Simulation summary

When pyrochlore Cd₂Sb₂O₇ is calculated with DD-r2SCANH, the computed band gap is 3.24 eV.
We ran PET-OMAD-S (machine-learned potential) on MgCd7SSe7 (P3m1) and found that its C44 is 12.27 GPa, its polycrystalline Poisson's ratio ν (Hill average) is 0.374, its longitudinal wave velocity of the polycrystalline aggregate is 3.634 km s⁻¹, its transverse acoustic velocity vT in polycrystalline form is 1.633 km s⁻¹ and its θD from the mean sound velocity is 181.7 K.
When monoclinic ZrRb₂Cl₂I₄ (C2/m, No. 12) is calculated with DFT (r2SCAN), the average volume per atom is 38.8 A^3/atom.
We ran DFT-PBEsol on orthorhombic PbAg₂S₃ (Cmc2₁, No. 36) (on the lattice of Ag2GeS3) and found that its average nearest-neighbour interatomic distance is 2.666 angstrom and its average Pb-site bond length (4 nearest neighbors) is 2.892 angstrom.
When monoclinic Na₂KGd₃S₆ (C2/m, No. 12) is calculated with DFT-PBEsol, the average volume per atom is 23.8 A^3/atom.
When D019 InNi₃ is calculated with HISS, the magnetic moment is 0.56 μ_B/atom.
When monoclinic ZrTeS₄ (P2/m, No. 10) (+3.6% shear strain between [100] and [010]) is calculated with MGGAC, the computed direct gap Eg,dir is 1.416 eV.
When orthorhombic CuLaBaS₂Te (Cmcm, No. 63) is calculated with DFT (r2SCAN) (remark: doubtful), the directional harmonic mean hole mass ⟨1/mh*⟩⁻¹ is 0.597 m0.
We ran DFT (r2SCAN) on α-WO₃ (P4/nmm, No. 129) and found that its average volume per atom is 13.9 A^3/atom. As measured, WO3 (P4/nmm) has a volume of 13.83 Å³/atom (diffraction).
We ran hybrid DFT (HSE06) on orthorhombic Al₃As₂Sb (Imm2, No. 44) (+4.5% biaxial strain in the (010) plane) and found that its computed direct gap Eg,dir is 1.490 eV.
When monoclinic Al₂Ga₂P₃Sb (C2, No. 5) is calculated with r2SCAN+D3(BJ) (remark: doubtful), the conduction-band effective mass is 0.30 m0.
When tetragonal AgRh₂Sc (P4/mmm, No. 123) is calculated with hybrid DFT (HSE06), the E_f is -0.54 eV per atom.
When monoclinic CrLi₂OF₅ (Cm, No. 8) is calculated with hybrid DFT (HSE06), the average volume per atom is 11.4 A^3/atom.
When tetragonal Al₃MgBa (I-4m2, No. 119) is calculated with r2SCAN+rVV10, the average volume per atom is 24.9 A^3/atom.
When tetragonal FeLiI₄ (I-4, No. 82) is calculated with DFT (r2SCAN) (remark: not the ground state), the lowest zone-center optical phonon frequency (negative if imaginary) is 30.72 cm-1.
When monoclinic Ca₂SiSe₂S₂ (Cc, No. 9) is calculated with PET-OMat-S (machine-learned potential), the shear modulus (VRH average) is 17.06 GPa, the VRH-averaged elastic modulus E is 43.74 GPa, the Γ-point frequency of the computational cell's topmost phonon branch is 517.2 cm-1, the energy relative to the composition-weighted average of Ca₂SiS₄ and Ca₂SiSe₄ in their Ama2 forms is -6.858 meV atom⁻¹, the polycrystalline Poisson's ratio ν (Hill average) is 0.282 and the longitudinal wave velocity of the polycrystalline aggregate is 4.240 km s⁻¹.
When alpha-quartz SiO₂ (P3₂21, No. 154) (+0.5% uniaxial strain along [0001]) is calculated with DFT (r2SCAN), the average volume per atom is 12.7 A^3/atom. When unstrained SiO2 (P3121) is measured, the volume is 12.58 Å³/atom (diffraction).
When cubic Laves phase Cr₂Nb (+0.5% biaxial strain in the (001) plane) is calculated with hybrid DFT (HSE06), the computed band gap is 0.00 eV.
When tetragonal YLaSbN₂ (I4mm, No. 107) is calculated with MACE-MPA-0 (machine-learned potential) (remark: doubtful: it relaxed to a cell whose proportions differ from the given one's by over 8%), the C11 is 39.52 GPa, the C12 is 71.79 GPa, the C13 is 60.42 GPa, the C33 is 106.1 GPa and the C44 is -13.35 GPa.
We ran HSE03 on AgCuCo2O4 (P-6m2) and found that its computed band gap is 1.95 eV.
We ran HSE12 on orthorhombic Mg₆CdZn₂W₃ (Fmmm, No. 69) and found that its average volume per atom is 17.2 A^3/atom.
When cubic Nb₃TaC₄ (Pm-3m, No. 221) is calculated with SCAN+rVV10, the average volume per atom is 11.1 A^3/atom.
We ran DFT (r2SCAN) on cubic Zn₂NbHf (Fm-3m, No. 225) and found that its lowest zone-center optical phonon frequency (negative if imaginary) is 147.3 cm-1.
When tetragonal YGeS (P4/nmm, No. 129) is calculated with DFT (r2SCAN), the average volume per atom is 20.9 A^3/atom.